DFT results

According to EV93, Li8SrCaBi4 [P2/m] has a calculated band gap of 0.4 eV.
At the HSE06+D3(BJ) level, a freestanding sheet of Hf2VSnS8 [P2/m] (number of layers: 1) shows a calculated band gap of 1.0 eV.
At the HSE level, Ti2Co3Ge(10-10) [P6_3/mmc] (thickness t = 4.2 Å) shows a calculated band gap of 0.0 eV.
At the sX-LDA level, SnZnSeTe [P6_3mc] shows a calculated band gap of 0.7 eV.
According to HISS+SOC, Cd2ZnS2Te [Cm] has a calculated band gap of 1.7 eV.
According to v2-sregTM, Sc5Pd4Al [P4/mmm] has a calculated band gap of 0.0 eV.
According to HSE, Li2ZnSiS4 [I-4] has a calculated band gap of 4.5 eV. When Li2ZnSiS4 (orthorhombic) is measured, the band gap is 3.9 eV.
According to v2-sregTM, Au3InAl [P2_1/m] has a calculated band gap of 0.0 eV.
According to r²SCAN, Nb3C [Pmmn] has a calculated band gap of 0.0 eV.
At the HSE level, the (100) surface of Ag2SiS3 [Cmc21] (5.7 Å film) shows a calculated band gap of 3.2 eV.
At the HSE level, the (100) surface of TiGeO4 [C2/m] (4.7 Å film) shows a calculated band gap of 3.6 eV.
At the GGA-PBEsol level, Au2Cu(10-10) [P-62m] (thickness t = 6.5 Å) shows a calculated band gap of 0.0 eV.
According to HSE, Ba5AgZn4(101) [P4/mmm] (thickness t = 11.8 Å) has a calculated band gap of 0.0 eV.
According to HSE, Pb5CdSe6 [C2/m] has a calculated band gap of 1.2 eV.
At the HSE level, Cu5Zn4Sn [P4/mmm] shows a calculated band gap of 0.0 eV.
According to LDA, Zn3Cd5SeTe7 [Pmm2] has a calculated band gap of 0.5 eV.
At the HSE level, the (110) surface of FeNi5 [P4/mmm] (3.5 Å film) shows a calculated band gap of 0.0 eV.
According to r²SCAN, Ba3LaO4 [C2/m] has a calculated band gap of 0.0 eV.
According to MS-B86bl, MoPd5(010) [Cmmm] (thickness t = 11.6 Å) has a calculated band gap of 0.0 eV.
At the HSE level, Pt3Cu7(010) [C2/m] (thickness t = 5.6 Å) shows a calculated band gap of 0.0 eV.
According to HSE, Zr4C2PSe [P-6m2] has a calculated band gap of 0.0 eV.
According to HSE12s, a sheet of NbGeTe4 [Cmc21] (2 layers) has a calculated band gap of 0.0 eV.
According to HISS, TiMoC [R3m] has a calculated band gap of 0.0 eV.
At the HISS+SOC level, a slab model of the (010) surface of SrYAuSe3 (≈8-Å-thick layer with the outermost Se substituted by Te, indices in the ordered crystal's lattice basis) shows a calculated band gap of 2.0 eV.
According to r²SCAN, the (100) surface of Zr2TiN [Immm] (4.9 Å film) has a calculated band gap of 0.0 eV.
At the rVV10 level, a freestanding sheet of tin monosulfide [Cmc2_1] (3-layer-thick film) shows a calculated band gap of 1.1 eV. In experiments on SnS (orthorhombic monolayer, Pnma), the optical gap is 1.4 eV (monolayer, UV-visible absorption).
According to GGA-PBEsol, a slab model of the (0001) surface of Pt2In3 (t ≈ 11 Å, outermost In atoms replaced with Ga) has a calculated band gap of 0.0 eV.
According to HSE, Sr2SbBr(11-20) [R-3m] (thickness t = 9.5 Å) has a calculated band gap of 1.5 eV.
At the HSE level, the (001) surface of InGa2AlO6 [C2/c] (10.4 Å film) shows a calculated band gap of 3.2 eV.
According to GGA-PBEsol, W2FeB2 [P4/mbm] has a calculated band gap of 0.0 eV.
According to HSE, MnFe2Ni2(0001) [R-3m] (thickness t = 12.0 Å) has a calculated band gap of 0.0 eV.
At the HSE level, Mg3La3Pt2Pd [P-62m] shows a calculated band gap of 0.0 eV.